crystal & symmetry & theory & volume per atom [Å3/atom] & experiment \\
\hline
c-Si & - & Tersoff (force field) & 20.0 & volume = 20.02 Å³/atom (300 K, diffraction) \\
rhombohedral ScGa$_3$O$_6$ & #146 & AM05 & 10.3 & - \\